DFT results

ordered AlP0.6As0.4 (C2) was studied in GFN1-xTB (tight binding), where its volume equals 21.4 Å³ per atom. Within r²SCAN, SnGa4Te7 (Pc) is found to have a volume of 34.5 Å³ per atom. Within DFT-LDA, Hg3ZnSe2Te2 (R3m) is found to have a volume of 28.7 Å³ per atom. Hg3Cd2S5 (R3m) was studied in rev-vdW-DF2, where its volume equals 24.0 Å³ per atom. Within SevenNet-l3i5 (machine-learned potential), Si2CN4 (Aea2) (-1% uniaxial strain along [010]) is found to have a volume of 13.4 Å³ per atom. Ga4Pd2Sc (R-3m) (-1% strain applied along the [11-20] axis) was studied in PET-OMAD-S (machine-learned potential), where its volume equals 16.3 Å³ per atom. Within PET-OMat-S (machine-learned potential), Be2GeSiBi4 (I-4) is found to have a volume of 28.6 Å³ per atom. Within HSE, Sc3AsS3 (P21/m) is found to have a volume of 20.5 Å³ per atom. Ba2CaN2 (I4/mmm) was studied in PET-OMAD-S (machine-learned potential), where its volume equals 25.2 Å³ per atom. Experimentally, unstrained O3Y2 (Ia-3) has a volume of 14.87 Å³/atom (diffraction). Within PET-MAD-S 1.6 (machine-learned potential), Gd2S3-type O3Y2 (Pnma) (biaxial ε∥ = -0.8%, (001) plane) is found to have a volume of 12.7 Å³ per atom. Within PET-MAD-S 1.6 (machine-learned potential), KTaF6 (R-3m) is found to have a volume of 16.5 Å³ per atom. Within WC, Pd5PbP (P4/mmm) is found to have a volume of 15.9 Å³ per atom. HfSTe (F-43m) was studied in HSE, where its volume equals 28.3 Å³ per atom. Ge2Ni3RuSi2 (Amm2) (+2% strain applied along the [010] axis) was studied in r²SCAN, where its volume equals 12.6 Å³ per atom. Within GFN1-xTB (tight binding), Pb5Se2Sn2Te5 (R3m) is found to have a volume of 27.5 Å³ per atom. Ti3MoN4 (R-3m) (+1% biaxial strain in the (0001) plane) was studied in r²SCAN, where its volume equals 9.8 Å³ per atom. Experimentally, BGaO4Pb (Pnma) has a volume of 12.14 Å³/atom (299 K, diffraction). Within r²SCAN, BGaO4Pb (Pnma) is found to have a volume of 12.3 Å³ per atom. Within r²SCAN, CoSn8 (P-62m) is found to have a volume of 25.2 Å³ per atom. TaPt2Se3Te3 (Cm) (at 8 GPa) was studied in HSE06+D3(BJ), where its volume equals 20.4 Å³ per atom. Within optPBE-vdW, As3Ga8P4Sb (P3m1) (+2% strain applied along the [11-20] axis) is found to have a volume of 23.5 Å³ per atom. CoCu3Pt2 (Pmmm) was studied in OFR2, where its volume equals 12.6 Å³ per atom. FeMgMnV (P42/mmc) was studied in r2SCAN+rVV10 (remark: doubtful), where its volume equals 14.7 Å³ per atom. Within GFN1-xTB (tight binding), Al2GaP2As (I4mm) (+1% biaxial strain in the (110) plane) is found to have a volume of 17.7 Å³ per atom. Al3GaIn3P7 (R3m) (biaxial ε∥ = -1%, (0001) plane) was studied in r²SCAN, where its volume equals 22.3 Å³ per atom.